crystal  space group  system  measured  functional  result
rhombohedral yttrium scandium indium nitride (YSc₂In₂N₅)  R-3m  -0.5% isotropic strain within the (0001) plane  -  DFT (PBE)  E(ε) − E(0) 0.782 meV/atom; average in-plane stress (tensile positive) -2.045 GPa
monoclinic Ge₅N₈Si  Pm  +2% isotropic strain within the (100) plane  -  rev-vdW-DF2  orientationally averaged effective hole mass (harmonic average) 1.411 m_e
cubic BaO₃Ti  Pm-3m  -0.8% isotropic strain within the (001) plane  -  rigid-ion Morse (force field)  lowest optical phonon frequency at Γ (imaginary shown as negative) 193.3 cm^-1
rhombohedral GeSi₁₃  R3  -  -  DFT (r2SCAN)  elastic stiffness constant C13 41.48 GPa; elastic stiffness constant C33 203.0 GPa; elastic stiffness constant C44 61.91 GPa; ν (Hill average) 0.212; empirically estimated Vickers hardness 10.26 GPa; longitudinal sound speed in the polycrystalline material 8.530 km/s
hexagonal tin molybdenum selenide (SnMoSe₄)  P-6m2  -  -  DFT (LDA)  atomic volume 21.6 Å³ per atom
monoclinic C₂FeLi₂O₆  P2₁/c  -  -  DFT (r2SCAN)  maximum local spin moment 3.650 μ_B
3R-WS2  R3m  -3% biaxial strain in the (0001) plane  unstrained WS2 (R3m): volume 17.74 Å³/atom (diffraction)  PET-OMAD-S+D3(BJ) (machine-learned potential)  atomic volume 15.7 Å³ per atom
RuNiGeSi  Pm  -  -  SevenNet-0 (machine-learned potential)  heat of formation -0.44 eV atom⁻¹